formula, symmetry, system, functional, remark, result, lab value
GaB₂N₂P, #156, cell parameters taken from AlB₂N₂P, PBE0, -, calculated band-gap energy 2.1 eV, -
Ni₂Ge, #62, -, DFT-LDA, -, volume 11 Å³ per atom, -
Ga₃As₂Sb, #22, atomic ordering with Imm2 symmetry, DFT (PBEsol), -, volume 25 Å³ per atom, -
Cu₂InGaO₄, #164, uniaxial strain ∥ [0001]: +0.5%, MACE-MPA-0+D3(BJ) (machine-learned potential), -, wavenumber of the lowest-lying optical phonon at the Brillouin zone centre (negative if imaginary) 43.14 cm-1, -
HfO2, Pca21, -, DFT-LDA, -, orientationally averaged effective hole mass (harmonic average) 1.913 m0, -
In2O2Te, I4/mmm, -, DFT (PBE), -, electronic DOS in a window of about ±0.2 eV centered on the Fermi energy 0.199 states/eV per atom, -
HfCrCN, #160, at a pressure of 5 GPa, WC, -, net magnetization 0.6 Bohr magnetons per atom, -
CaMnSSe, #8, "+1.6% strain along [100], no Poisson relaxation", AM05, -, largest on-site spin moment 4.258 μ_B, -
AlSb, #205, -, DFT-LDA, -, K_0 56 GPa, "AlSb (zincblende, F-43m): bulk modulus = 58 GPa"
LiDy4MnCd2, R-3m, -, DFT (PBEsol), -, ΔH_f -0.1 eV atom⁻¹, -
Pb₂HfZrO₆, #107, -, HSE06@PBE, -, calculated band-gap energy 3.2 eV, -
shandite-type Ni₃Sn₂S₂, #166, at a pressure of 5 GPa, LAK, -, electronic DOS in a window of about ±0.2 eV centered on the Fermi energy 0.364 states/eV per atom, -
Mg₂Cd₃O₅, #44, -, r²SCAN+rVV10, doubtful: it includes the strain energy of another functional's geometry, ΔH_f -1.9 eV atom⁻¹, -
CdHg3Zn2S6, P3m1, -, SevenNet-l3i5 (machine-learned potential), -, polycrystalline shear modulus in the Voigt-Reuss-Hill approximation 16.21 GPa; Young's modulus (Voigt–Reuss–Hill average) 44.25 GPa; C11 73.61 GPa; C12 45.62 GPa; C13 38.97 GPa; C33 99.37 GPa, -
Pt3Fe, Pm-3m, on the lattice of Pt3Sn, DFT (PBE), -, calculated band-gap energy 0.0 eV, -
SiGe, #194, -, r2SCAN meta-GGA, -, longitudinal sound speed in the polycrystalline material 5.173 km/s; polycrystalline transverse sound velocity 2.663 km/s; Debye temperature derived from elastic moduli 339.6 K, -
GaAlN₂, #156, ε_biax = -1.5% in the (0001) plane, HSE06@PBE, -, "calculated direct gap E_g,dir 3.780 eV", -
Hf₂ZrNbO₈, #25, -, r²SCAN+rVV10, "doubtful: the average over energy may be far from the value at the Fermi level itself, and can even change the other way", electronic DOS in a window of about ±0.4 eV centered on the Fermi energy 0.255 states/eV per atom, -
CsCl-type TlBr, -, -, HSE06 hybrid DFT, -, "calculated direct gap E_g,dir 2.721 eV", "smallest direct gap = 3.02 eV (CsCl structure, 4.2 K, X6+ to X6-)"
InBN₂, #156, -, DFT (PBEsol), without LO-TO splitting, highest Γ-point phonon frequency 1136 cm-1, -
SnSi₃O₈, #12, ε_biax = -1% in the (010) plane, DFT (PBE), -, orientationally averaged effective hole mass (harmonic average) 1.346 m0; energy difference ΔE with respect to the unstrained lattice 2.577 meV/atom; average in-plane stress (tensile positive) -4.284 GPa, -
WMoS2Se2, Cm, +1.6% uniaxial strain along [010], HSE06@PBE, -, "calculated direct gap E_g,dir 1.828 eV", "WMoS2Se2 (alloy, P63/mmc): optical gap = 1.74 eV (nanostructure, UV-Vis absorbance)"
IrPd2NiSi4, Pm, -, DFT (PBEsol), -, volume 14 Å³ per atom, -
Ca₄PSbO, #107, -, r2SCAN meta-GGA, -, calculated band-gap energy 1.5 eV, -